DFT results

Q: What does GW (G₀W₀@HSE06) give for BiGaMg2O6 [R3]?
A: The computed minimum direct band gap is 3.590 eV.

Task: estimate the B1WC result for Sn2ZrS3Se3 [P3m1].
Answer: computed minimum direct band gap 2.045 eV

Task: estimate the GW (G₀W₀@r2SCAN) result for SrC2N2Se2 [C2/c] (in the unit cell of CaC2N2Se2).
Answer: computed minimum direct band gap 5.505 eV

Task: estimate the HSE result for LiNaKP [R3m].
Answer: computed minimum direct band gap 0.758 eV

Task: estimate the mTASK result for CuPO4 [I-4] (in the unit cell of CuAsO4).
Answer: computed minimum direct band gap 1.034 eV

Q: What does HSE give for Ga3AlP2Sb2 [C2] ((100) plane strained biaxially by -3%, remaining dimensions unchanged)?
A: The computed minimum direct band gap is 1.892 eV.

Q: What does GW (G₀W₀@HSE06) give for CsBr [P63/mmc] (relaxed from P63/mmc)?
A: The computed minimum direct band gap is 6.726 eV.
Experimentally, CsBr (Pm-3m) has a band gap of 7.3 eV.

Task: estimate the MS0 result for B2NAs [R3m].
Answer: computed minimum direct band gap 0.362 eV

Q: What does AM05 give for CdInScSe3 [Cmcm]?
A: The computed minimum direct band gap is 1.490 eV.

Q: What does HSE give for PdF4 [Fdd2] (+2.4% equibiaxial strain in (001))?
A: The computed minimum direct band gap is 2.940 eV.

Q: What does HSE06+D3(BJ) give for AsOBr [P4/nmm]?
A: The computed minimum direct band gap is 2.650 eV and the harmonic average of the effective mass of holes over crystal directions is 0.577 m0.

Q: What does r2SCANh give for CsInBr3 [Imm2] (-4.5% biaxial strain in the (001) plane, other dimensions held)?
A: The computed minimum direct band gap is 3.607 eV.

Q: What does HSE give for AlKPH [P63mc] (in the unit cell of RbAlPH)?
A: The computed minimum direct band gap is 3.605 eV.

Task: estimate the r²SCAN result for Zn4Cd4S5Se3 [R3m].
Answer: computed minimum direct band gap 1.194 eV

Task: estimate the MGGAC result for GeSi7 [P-4m2] (+4.5% biaxial strain in the (001) plane).
Answer: computed minimum direct band gap 0.634 eV

Q: What does GW (G₀W₀@HSE06) give for Li2KF3 [I4/mmm]?
A: The computed minimum direct band gap is 12.24 eV.